Calculated properties

## Li$_{63}$Al$_{8}$N$_{8}$ [P3m1, trigonal]
r2SCAN results
ratio of the second-largest to the largest principal plasma energy: 1
total solar absorptance of a smooth, flat surface: 8 %
visible light transmittance of a film 10 nm thick: 80 %
−ε$_{1}$/ε$_{2}$ at 800 nm: 14.67
R(800 nm): 97 %
absolute reflectance anisotropy between polarizations at 800 nm: 1 points

## TlSbS2 [C2/c]
r2SCAN results
formation energy per atom: -0.4 eV/atom

## TiV3O8 [P1]
r2SCAN+U results
average volume per atom: 12 Å3/atom

## Al$_{2}$Ge$_{2}$S$_{7}$ [Pmn2$_{1}$, orthorhombic]
r2SCAN results
formation energy per atom: -0.7 eV/atom

## ZnBeS$_{2}$ [I-42d, tetragonal], temperature: 300
Boltzmann equation in PET-MAD, on a structure that the potential relaxed and DFT didn't results
relative coherence contribution to the lattice thermal conductivity at 300 K (BTE, machine-learned potential): 0.69 %
τ$_{4ph}$⁻¹/τ$_{tot}$⁻¹ for heat-carrying phonons at T = 300 K (machine-learned potential, Boltzmann equation): 6.6 %
MLIP-BTE mean free path Λ$_{50}$ at 50% thermal conductivity accumulation at 300 K: 206.3 nm
κ$_{ph}$(300 K) along a from Boltzmann transport with a machine-learned force field: 19.87 W/mK
MLIP-based phonon thermal conductivity in the b direction at 300 K from Boltzmann transport theory: 19.87 W/mK
lattice thermal conductivity along the c axis at 300 K (BTE, MLIP): 18.49 W/mK

## ordered LaGa$_{0.5}$Al$_{0.5}$O$_{3}$ [P2$_{1}$/c, monoclinic], temperature: 300
Boltzmann equation in r2SCAN results
average lattice thermal conductivity at 300 K (r2SCAN): 5 W/mK
lowest principal lattice thermal conductivity at 300 K from the phonon Boltzmann equation with r2SCAN force constants: 4.41 W/mK
max-to-min anisotropy ratio of the phonon thermal conductivity at 300 K from r²SCAN BTE calculations: 1.30
average phonon linewidth-to-frequency ratio at 300 K from the Boltzmann transport equation with r2SCAN: 2.74 %
fraction of the phonon thermal conductivity carried by interband tunneling at 300 K (r2SCAN BTE): 15.99 %

## N2O [Pnma]
HSE06 with spin-orbit coupling results
CBM spin splitting (HSE06): 0.000 meV
bandgap calculated using HSE06 with SOC: 7.60 eV
valence-band-edge spin splitting calculated with HSE06: 0.000 meV
linear spin-splitting coefficient at the valence band maximum (HSE06): 0.00 eV Å
linear spin-splitting coefficient at the conduction band minimum (HSE06): 0.00 eV Å
direct–fundamental bandgap difference ΔE$_{g}$ in HSE06 with SOC: 0.04 eV

## CuMnPt2O7 [P-1]
r2SCAN+U results
D$_{calc}$: 8.98 g/cm3
formation energy ΔE$_{cp}$ relative to the most competing phases: 57 meV per atom

## HfZrCu [I4mm, tetragonal], wavelength: 633, thickness: 10
r2SCAN, for the best-conducting or the mean polarisation results
remark: above a zero of ε1 at 0.88 eV that is too damped to count
energy ħω_pl of the lowest plasma resonance (highest-conductivity or mean polarisation): 16.03 eV

## tungsten trioxide [R3, rhombohedral]
r2SCAN+U results
average volume per atom: 17 Å3/atom
lab value: WO3 (P21/c): volume = 13.22 Å³/atom (diffraction)

## Ti$_{8}$O$_{5}$N$_{3}$F$_{8}$ [P4/mmm, tetragonal]
r2SCAN, from the optical spectrum results
intraband plasma energy ħω_p: 3.48 eV

## cubic barium zirconate
r2SCAN results
D$_{calc}$: 6.18 g/cm3
formation energy ΔE$_{cp}$ relative to the most competing phases: -52 meV per atom
cohesion energy: 6.85 eV/atom
lab value: density = 6.26 g/cm³ (pycnometry)